Calculations on orthorhombic strontium carbodiimide (SrCN2) (Pnnm) with r2SCAN+rVV10 yield a ΔE_f of -1.01 eV/atom. In experiments on SrCN2 (phase not stated), the formation enthalpy is -72.5 kcal/mol, or -0.786 eV/atom (298 K).
With a model fitted to full electron-phonon transport (PBEsol, on bands fitted to HSE06's), we obtain for cubic ordered Sn0.5Ge0.5Br4 (F-43m) (carriers: electrons) a maximum n-type power factor (direction-averaged, from a model fitted to full matrix elements) of 2.4 μW/(cm K²).
Calculations on 2H-carborundum (P63mc) with full matrix elements in PBEsol, on HSE06's bands yield a μ_h from full matrix elements of 140 cm²/Vs.
Calculations on LaAcAl2O6 (P4/mmm) with HSE06 hybrid DFT yield a calculated E_g of 5.23 eV.
With r2SCAN meta-GGA, we obtain for cubic W2PbO6 (Fm-3m) a ΔE_f of -2.04 eV/atom.
Calculations on CrTe (Fm-3m) with DFT (PBEsol) yield an intrinsic (phonon-limited) resistivity along the easy transport direction at room temperature of 18.08 μΩ·cm, an average current spin polarisation with electron–phonon scattering alone of 28 %, a magnitude of the mean phonon-limited current spin polarization of 28 % and a highest spin polarisation of the phonon-limited conductivity along any direction of 28 %.
Calculations on hexagonal PbAuLa (P63mc) with r2SCAN meta-GGA yield a volume of 27.3 A^3/atom.
Calculations on trigonal Ti4La2O11 (P31c) with r2SCAN meta-GGA yield a ΔE_f of -3.45 eV/atom.
With DD-r2SCANH with spin-orbit coupling, we obtain for BaGe2B6 (R3m) a calculated E_g of 2.92 eV.
Calculations on tetragonal HfI (P4/nmm) (start: r²SCAN) with G₀W₀@r2SCAN yield an excited-electron lifetime at 2 eV from one-shot GW of 2.8 fs, an electron λ_inel (2 eV, G₀W₀) of 1.0 nm, a hot-hole lifetime at 2 eV (G0W0) of 3.5 fs, a hole λ_inel (2 eV, G₀W₀) of 1.0 nm and an electron λ_inel (5 eV, G₀W₀) of 0.4 nm.
With HSE06+D3, we obtain for (SF3)(BF4) (P21/m) a volume of 13.5 A^3/atom. As measured, (SF3)(BF4) (Pnma) has a volume of 13.77 Å³/atom (diffraction).
Calculations on tetragonal NiMgO2 (P42/mmc) with Boltzmann equation in r2SCAN+U (remark: without scattering by spins) yield a lattice thermal conductivity anisotropy κ_max/κ_min at room temperature (r2SCAN+U, BTE) of 1.02, a r2SCAN+U BTE phonon thermal conductivity κ_ph in the direction of poorest heat conduction at room temperature of 39.12 W/m·K, an orientation-averaged phonon thermal conductivity at room temperature from r²SCAN+U Boltzmann transport calculations of 39.36 W/m·K and a mean phonon thermal conductivity κ_ph at room temperature and 20 nm grain size calculated using r2SCAN with a Hubbard U correction of 7.2 W/m·K.
With r2SCANh, we obtain for tetragonal Ga2Se5 (I4/m) a volume of 25.2 A^3/atom.
Calculations on a (0001)-oriented trigonal Al3Y3La3LiTe2Se12 surface (P3) with r2SCAN+rVV10 yield a surface energy γ of 0.65 J/m².
With r2SCAN meta-GGA, we obtain for tetragonal Be4KAs3 (P4/mmm) a G-modulus of 33 GPa and a Young's modulus E of 81 GPa.
Calculations on cubic SrVO3 (Pm-3m) (double counting: following, kelvin: 600) with r2SCAN+DMFT at 600 K, paramagnetic yield a DMFT bandgap E_g in the PM phase of 0.0 eV.
Calculations on a (13-1)-oriented monoclinic GaIn8Ag3 surface (C2) with DFT (PBEsol) yield a surface energy γ of 0.64 J/m².
Calculations on hexagonal Ga2Mo2C (P63/mmc) with linear response in r2SCAN yield an electron-phonon coupling strength of 0.30.
Calculations on the (03-32) face of trigonal titania (TiO2) (P321) with r2SCAN meta-GGA yield a surface energy γ of 1.07 J/m². In the lab, TiO2 (rutile, P42/mnm) shows a mean surface energy of 2.2 J/m² (anhydrous surface).
With an optimally tuned hybrid (PBE-based, from HSE06's permittivity, with a spin-orbit correction), we obtain for monoclinic Ga2InCa2GeSi2O12F (P21/m) (permittivity: HSE06) a min. direct gap minus E_g (optimally tuned hybrid DFT) of 0.05 eV.
With r2SCAN meta-GGA, we obtain for a (120)-oriented monoclinic ordered Cs2Ga0.5Al0.5Bi2 surface (P21/m) a surface energy γ of 0.27 J/m².
With r2SCANh, we obtain for tetragonal WRh2O6 (P42/mnm) a calculated E_g^dir of 0.99 eV, a mass per unit volume of 8.38 g/cm3 and an energy above the convex hull of competing phases of -10 meV/atom.
With DFT (PBEsol), we obtain for orthorhombic yttrium monoantimonide (YSb) (Cmcm) a net spin moment of 0.00 Bohr magnetons per atom.
Calculations on PrReOsSi2 (I-4m2) with r2SCAN, with independent particles yield an extinction coefficient k of the film at 193 nm of 2.18, a thin-film refractive index (n) at λ = 193 nm of 2.40 and a thickness needed to block 193 nm light to OD 3 of 47 nm.